At the r2SCAN+U level, CaYMo2O8 in I-4 shows an average on-site IFC (Ca) of 117 N/m, an average on-site IFC (Y) of 197 N/m, an average on-site IFC (Mo) of 735 N/m and an average on-site IFC (O) of 232 N/m.
At the DFT (r2SCAN) level, CaAgScF6 in P42nm (remark: signs depend on the cell's orientation) shows an electronic contribution to the electro-optic coefficient r33 of 0.16 pm/V, an electronic contribution to the electro-optic coefficient r51 of 0.31 pm/V and an electronic contribution to the electro-optic coefficient r13 of 0.33 pm/V.
When PbTe (rocksalt, Fm-3m) is measured, the highest zone-centre phonon is 31.46 cm⁻¹ (296 K, inelastic neutron scattering). At the r2SCAN+rVV10 level, PbTe in P63/mmc (remark: has imaginary modes; without LO-TO splitting) shows a maximum zone-center phonon frequency (no LO-TO splitting) of 119 cm^-1.
At the DFT (r2SCAN) level, V2O2CN2 in P-3m1 (at T = 600 K) shows a phonon thermal conductivity (κph) of 4.7 W m⁻¹ K⁻¹, an isotope-pure lattice thermal conductivity (LTC) of 4.7 W m⁻¹ K⁻¹, a lattice thermal conductivity κL for 100 nm grains of 4.1 W m⁻¹ K⁻¹, a thermal diffusivity of the lattice of 1.3 mm²/s, a CV per unit volume of 3.52 MJ/(m³ K) and a Cv-weighted anharmonic phonon linewidth as % of frequency of 3.3.
According to r2SCAN+U and HSE06, MnMgF4 in P21/c has a highest polar longitudinal optical phonon frequency of 586 cm^-1.
According to HSE06+SOC, ordered GeSe0.25S0.75 in Pm has a σ/τ at zero doping and T = 600 K of 0.00033 ×10¹⁸ per Ω m s and a σ/τ at zero doping and T = 900 K of 0.019 ×10¹⁸ per Ω m s.
At the r2SCAN+rVV10 level, Rb2ZrAs2S6 in P-3 shows an average on-site IFC (Rb) of 32 N/m, an average on-site IFC (Zr) of 162 N/m, an average on-site IFC (As) of 187 N/m and an average on-site IFC (S) of 113 N/m.
According to HSE06+SOC, conduction electrons in 1T-HfSe2 has a thermopower S with 1e+18 carriers/cm³ at 300 K of -572 μV K⁻¹, a thermopower S with 1e+19 carriers/cm³ at 300 K of -375 μV K⁻¹, a thermopower S with 1e+20 carriers/cm³ at 300 K of -192 μV K⁻¹ and a thermopower S with 1e+21 carriers/cm³ at 300 K of -71 μV K⁻¹.
At the r2SCAN+U and HSE06 level, TiLiP2O7 in P21 (remark: signs depend on the cell's orientation) shows an e34 of 0.19 C m⁻² and an e36 of -0.04 C m⁻².
At the DFT (r2SCAN) level, Tm2O2S in P-3m1 shows a strongest IR peak position of 390 cm^-1, an absolute infrared intensity of the most intense band of 1665 km/mol, a total infrared absorption intensity of 3439 km/mol and a highest polar longitudinal optical phonon frequency of 570 cm^-1.
According to DFT (r2SCAN), RuAgF6 in P-31c has a maximum phonon wavenumber of 678 cm^-1, a phonon band centre of 273 cm^-1, a first-moment Debye temperature of 523 K, a max. phononic bandgap width of 252 cm^-1, a zero-point energy (ZPE) of 50.7 meV atom⁻¹ and a specific heat cv at 298 K of 0.514 J g⁻¹ K⁻¹.
At the r2SCAN+rVV10 level, chalcopyrite SnMgSb2 shows a Mg phonon band center of 226 cm^-1, a Sn phonon band center of 125 cm^-1 and a Sb phonon band center of 110 cm^-1.